r²SCAN+rVV10 gives Re10Ta36BaP4 in P4/mmm a density ρ of 15.99 g/cm3, an energy above the convex hull of competing phases of 60 meV atom⁻¹, an E_coh of 8.18 eV/atom and a DOS(E_F) of 0.51 per eV per atom.
r2SCAN gives TaHf7Tl3Sb4S24 (0001) in P312 a surface formation energy of 0.08 J/m2.
PBEsol predicts that AlThLa5Ge5 (010) in P2_1/m has a surface formation energy of 0.93 J/m2.
r²SCAN+rVV10 gives Cd2I3 in P-3m1 a cell volume per atom of 36.3 A^3/atom.
the Bethe-Salpeter equation (on r²SCAN's bands) gives Na3La(O2)3 in P1 (gap: G0W0) a BSE binding energy of the lowest singlet exciton of 2.235 eV, an offset above S_1 of the lowest singlet exciton that is not optically dark of 0.000 meV and a singlet–triplet energy gap ΔE_ST of 962.4 meV.
r2SCAN gives rock-salt tantalum nitride a cell volume per atom of 10.6 A^3/atom. In the lab, TaN (P6/mmm) shows a volume of 11.28 Å³/atom (diffraction).
r2SCAN predicts that Y6Al4Zr6N9 in P-3m1 has a bulk modulus B_0 of 162 GPa.
r2SCAN gives Sn4Cu4La3 in Immm a formation enthalpy of -0.59 eV/atom.